{"compound": "Cu1 La1 Sc1 Si2", "space_group": "I4̄m2", "method": "HSE06", "average DOS within approximately ±0.2 eV of the Fermi level [states/eV per atom]": 0.428}
{"compound": "Ag1 Au1 Se2", "space_group": "C2/m", "system": "keeping the AgAuS₂ lattice", "method": "PBEsol", "average DOS within approximately ±0.2 eV of the Fermi level [states/eV per atom]": 0.220, "mean carrier speed at the Fermi energy [10⁵ m/s]": 5.009}
{"compound": "Na1 Ni1 O2", "space_group": "P2₁/c", "system": "shear strain of +3% between the [100] and [010] directions", "measured": "unstrained Na1 Ni1 O2 (monoclinic Jahn-Teller distorted layered structure, C2/m): ordered moment = 1 μB (powder, for Ni, neutron diffraction)", "method": "PBEsol", "average DOS within approximately ±0.2 eV of the Fermi level [states/eV per atom]": 0.199, "spin polarization around the Fermi energy [%]": 94.75, "maximum spin magnetic moment on a single atom [Bohr magnetons]": 0.722, "E_strain [meV atom⁻¹]": 1.505, "tangential stress [GPa]": 1.644}
{"compound": "C4 Nb1 Si3", "space_group": "R3m", "method": "r²SCAN", "average DOS within approximately ±0.2 eV of the Fermi level [states/eV per atom]": 0.348}
{"compound": "Al1 Ca1 Mg1 Zn2", "space_group": "I4̄m2", "method": "HSE06", "average DOS within approximately ±0.2 eV of the Fermi level [states/eV per atom]": 0.408, "C11 [GPa]": 40.02, "C12 [GPa]": 55.08, "C13 [GPa]": 48.75, "C33 [GPa]": 59.91, "C44 [GPa]": 29.30}
{"compound": "Ga1 Ir1 N1 Sr2", "space_group": "P4/mmm", "method": "HSE06", "average DOS within approximately ±0.2 eV of the Fermi level [states/eV per atom]": 0.504}
{"compound": "AuCuCoSn", "space_group": "P3m1", "system": "at 10 GPa", "method": "r²SCAN", "average DOS within approximately ±0.2 eV of the Fermi level [states/eV per atom]": 0.525, "mean carrier speed at the Fermi energy [10⁵ m/s]": 4.100, "Drude ħω_p (rms average over x, y and z) [eV]": 4.133, "unscreened plasma energy in the basal plane [eV]": 4.445, "bare c-axis plasma frequency ωp,c [eV]": 3.425, "product of resistivity and electron mean free path, averaged over directions [10⁻¹⁶ Ω m²]": 13.46}
{"compound": "Al1 B1 N1 P1", "space_group": "Pmm2", "system": "[001] axis strained by +2.4%, remaining dimensions unchanged", "method": "r²SCAN", "average DOS within approximately ±0.2 eV of the Fermi level [states/eV per atom]": 0.168, "mean carrier speed at the Fermi energy [10⁵ m/s]": 8.287, "Drude ħω_p (rms average over x, y and z) [eV]": 5.551, "product of resistivity and electron mean free path, averaged over directions [10⁻¹⁶ Ω m²]": 14.97, "E_strain [meV atom⁻¹]": 5.582, "stress along the uniaxial loading direction (positive for tension) [GPa]": 6.438}
{"compound": "Ni3 S1", "space_group": "Cmcm", "system": "+1.5% biaxial strain parallel to (001)", "method": "LDA", "average DOS within approximately ±0.2 eV of the Fermi level [states/eV per atom]": 0.978}
{"compound": "Cu1 Ru1 Ti2", "space_group": "Fm3̄m", "method": "WC", "average DOS within approximately ±0.2 eV of the Fermi level [states/eV per atom]": 0.811, "mean carrier speed at the Fermi energy [10⁵ m/s]": 3.114}
{"compound": "Ag1 Co2 Ru1", "space_group": "P3m1", "system": "under 6 GPa", "method": "r²SCAN", "average DOS within approximately ±0.2 eV of the Fermi level [states/eV per atom]": 0.746, "mean carrier speed at the Fermi energy [10⁵ m/s]": 3.642, "spin polarization around the Fermi energy [%]": -24.91, "maximum spin magnetic moment on a single atom [Bohr magnetons]": 1.966}
{"compound": "Cu1 Ge1 Sr1", "space_group": "P6₃/mmc", "system": "ε_biax = +1.6% in the (112̄0) plane, all other strains zero", "method": "PBEsol", "average DOS within approximately ±0.2 eV of the Fermi level [states/eV per atom]": 0.784, "E_strain [meV atom⁻¹]": 4.327, "average in-plane stress (σxx + σyy)/2 (tensile > 0) [GPa]": 1.892}
{"compound": "Mo4Al3", "space_group": "I4/mmm", "method": "PBEsol", "average DOS within approximately ±0.2 eV of the Fermi level [states/eV per atom]": 0.639, "Hill shear modulus [GPa]": 96.84, "Young's modulus (Voigt–Reuss–Hill average) [GPa]": 248.4, "C11 [GPa]": 304.9, "C12 [GPa]": 124.3, "C13 [GPa]": 147.5}
{"compound": "Au1 Co4 Sc1", "space_group": "F4̄3m", "method": "LDA", "remark": "doubtful", "average DOS within approximately ±0.2 eV of the Fermi level [states/eV per atom]": 1.500}
{"compound": "Ta2NbSn2", "space_group": "P4/mbm", "method": "HSE06", "average DOS within approximately ±0.2 eV of the Fermi level [states/eV per atom]": 0.503}
{"compound": "CoRh2In", "space_group": "Fm-3m", "method": "HSE06", "average DOS within approximately ±0.2 eV of the Fermi level [states/eV per atom]": 0.293, "spin polarization around the Fermi energy [%]": -13.62, "Hill shear modulus [GPa]": 80.76, "Young's modulus (Voigt–Reuss–Hill average) [GPa]": 209.7, "C11 [GPa]": 248.3, "C12 [GPa]": 136.1}
{"compound": "Ni1 Pt1 Ru2", "space_group": "Pmm2", "method": "HSE06", "average DOS within approximately ±0.2 eV of the Fermi level [states/eV per atom]": 0.711, "mean carrier speed at the Fermi energy [10⁵ m/s]": 5.044}
{"compound": "Au1 Pd1 Pt1 Ta1", "space_group": "I4̄m2", "method": "HSE06", "average DOS within approximately ±0.2 eV of the Fermi level [states/eV per atom]": 0.594, "mean carrier speed at the Fermi energy [10⁵ m/s]": 3.305}
{"compound": "La2 Sc1 Sn2", "space_group": "Immm", "method": "mBEEF", "average DOS within approximately ±0.2 eV of the Fermi level [states/eV per atom]": 0.916}
{"compound": "PtNi2Pb", "space_group": "I-4m2", "system": "on the lattice of PtNi2Ga", "method": "r²SCAN+rVV10", "average DOS within approximately ±0.2 eV of the Fermi level [states/eV per atom]": 0.449, "mean carrier speed at the Fermi energy [10⁵ m/s]": 5.602, "maximum spin magnetic moment on a single atom [Bohr magnetons]": 0.000}
{"compound": "Ba1 Cu1 Zr1", "space_group": "P4/nmm", "system": "keeping the BaZrPt lattice", "method": "BLYP", "average DOS within approximately ±0.2 eV of the Fermi level [states/eV per atom]": 1.323}
{"compound": "SrCaMg4Si2Sn2", "space_group": "Amm2", "method": "PBEsol", "average DOS within approximately ±0.2 eV of the Fermi level [states/eV per atom]": 0.367}
{"compound": "Cu1 Y1 Zn4", "space_group": "R3m", "method": "LAK", "average DOS within approximately ±0.2 eV of the Fermi level [states/eV per atom]": 0.469}
{"compound": "Hf1 Mo2 N2", "space_group": "Immm", "method": "HISS+SOC", "average DOS within approximately ±0.2 eV of the Fermi level [states/eV per atom]": 0.290}